Within r2SCAN+rVV10, AlCsO4Si (C2/m, no. 12) is found to have a bulk modulus K of 62 GPa. Measurements on AlCsO4Si (Pna21) find a bulk modulus of 42 GPa (293 K, synchrotron powder diffraction to 10 GPa). Within r2SCAN+rVV10, InTe3Tl3 (P-1, no. 2) is found to have a bulk modulus K of 21 GPa.